DFT results

InScN2 [R-3m, #166], -0.75% axial strain in the [0001] direction | GGA-PBE | calculated Eg 2.0 eV
cubic ZrO2 | SevenNet-0 (machine-learned potential) | bulk modulus 226 GPa [expt.: ZrO2 (cubic, Fm-3m): bulk modulus 239 GPa (film, nanostructure, nanocrystalline, 5-10 nm grains, stabilizer-free, derived from indentation, nanoindentation)]
Co2Fe [P-6m2, #187], at a pressure of 8 GPa | GGA-PBEsol (remark: doubtful) | DOS near EF (about ±0.2 eV) 1.307 states/eV per atom | spin polarisation near the Fermi level -6.88 %
TeSiO4 [Cmmm] | GGA-PBEsol (remark: doubtful: the gap is so narrow that the bands may be inverted) | CBM effective mass 0.93 m_e
Zr4HfCN4 [R-3m, #166], +4.5% axial strain in the [0001] direction | PET-OMAD-S (machine-learned potential) | cell volume per atom 12 Å³ per atom
AlSc2N3 [I4/mmm, #139] | GW (G0W0 from PBEsol) | calculated lowest direct bandgap 1.534 eV
ZnMgO2 [P3m1, #156], (10-10) in-plane biaxial strain of -3% | r²SCAN (remark: without LO-TO splitting) | maximum zone-center phonon frequency (no LO-TO splitting) 699 cm⁻¹
Pb5Ga3 [Pmmm] | GGA-PBEsol | density ρ 9.975 g cm⁻³ | average distance from each atom to its closest neighbor 3.237 Å | cell length a 3.401 Å | unit-cell edge length c 14.21 Å | average distance from the Pb site to its 12 nearest neighbors 3.361 Å
HfBi2NiO6 [R3, #146] | PBE+U (remark: doubtful) | hole effective mass (harmonic mean over directions) 1.429 m_e
TiSiC2 [P6_3mc, #186] | PET-OMat-S+D3(BJ) (machine-learned potential) | G_Hill 77.20 GPa | modulus of elasticity (Hill average) 203.3 GPa | elastic stiffness coefficient c11 335.2 GPa | elastic stiffness coefficient c12 110.0 GPa | elastic stiffness coefficient c13 129.8 GPa | elastic stiffness coefficient c33 262.6 GPa
KNaTa2O6 [P4/mmm], +1.2% biaxial strain in the (110) plane | GGA-PBE | cell length a 4.012 Å | unit-cell edge length c 8.102 Å | density ρ 6.621 g cm⁻³ | average distance from each atom to its closest neighbor 2.170 Å | distance from oxygen to the closest atom in its first coordination shell 2.005 Å | longest O bond length in the first coordination shell 2.047 Å
As2Se3, 2D sheet | GGA-PBEsol | average distance from each atom to its closest neighbor 2.401 Å | vertical distance between the top and bottom atoms 2.940 Å | cell length a 4.139 Å | length of lattice vector b 12.02 Å | average distance from the Se site to its 2 nearest neighbors 2.438 Å
antifluorite Na2O, shear strain of +4.5% between the [001] and [110] directions | optB88-vdW | CBM effective mass 0.33 m_e
SnGeO4 [Cmmm, #65], (001) in-plane biaxial strain of +1% | TPSS | lowest optical-branch frequency at the BZ center (negative for an imaginary mode) 121.5 cm⁻¹
NbN [Fm-3m] | GGA-PBE | cell volume per atom 11 Å³ per atom [expt.: volume 10.57 Å³/atom (diffraction)]
Sn2GeSiO8 [P2/m, #10], (001) in-plane biaxial strain of -3% | GGA-PBEsol | static dielectric constant κ 13
Zn3CdO4 [Amm2, #38] | PW91 | heat of formation -1.3 eV/atom
Mn5In2C3 [R-3m, #166] | GGA-PBE | cell length a 2.999 Å | unit-cell edge length c 45.91 Å
ZnHgSe2 [P3m1, #156] | HSE | calculated Eg 0.8 eV
TaRuO4 [Cmmm, #65] | MACE-MPA-0 (machine-learned potential) | bulk modulus 200 GPa
rutile SnO2 [P42/mnm], -3% biaxial strain in the (001) plane | PBE0 | calculated Eg 3.4 eV [expt.: SnO2 (P42/mnm): band gap 3.6 eV (n-type)]
cubic GaN | PBE0 | calculated Eg 3.6 eV [expt.: band gap 3.24 eV (zincblende, 300 K, direct)]
Nb3AlN4 [P-6m2] | RPBE (remark: doubtful: it includes the strain energy of another functional's geometry) | heat of formation -1.0 eV/atom
MoTa5C6 [Cmmm, #65] | MACE-MPA-0 (machine-learned potential) | G_Hill 210.4 GPa | modulus of elasticity (Hill average) 533.7 GPa
AlAgSSe [R3m, #160] | PET-OMAD-S+D3(BJ) (machine-learned potential) | heat of formation -0.5 eV/atom
ZrWS2Te2 [P-6m2, #187] | r2SCAN+rVV10 | cell volume per atom 23 Å³ per atom
Co8MoNbTa2 [P3m1, #156], (0001) in-plane biaxial strain of +2.4% | GGA-PBE | DOS near EF (about ±0.4 eV) 1.497 states/eV per atom | spin polarisation near the Fermi level -12.61 % | largest single-site spin moment (m_max) 1.266 Bohr magnetons | energy difference ΔE with respect to the unstrained lattice 15.61 meV/atom | mean in-plane stress σ∥ (positive = tensile) 8.636 GPa
TaTiZrN3 [P-3m1, #164], ordering with P-3m1 symmetry, 0% of pairs unlike | GGA-PBE | calculated Eg 0.0 eV
Au6SbAsO8 [P23, #195] | SCAN | DOS near EF (about ±0.4 eV) 0.387 states/eV per atom
Na2SiO3 [Cmc2_1, #36], (010) in-plane biaxial strain of +1% | HSE06@PBE | calculated Eg 5.6 eV
VNa3O4 [I-42m, #121], (001) in-plane biaxial strain of +1.6% | GGA-PBE | cell volume per atom 15 Å³ per atom
TiGeO4 [P-42_1m, #113] | PBE+U | hole effective mass (harmonic mean over directions) 1.606 m_e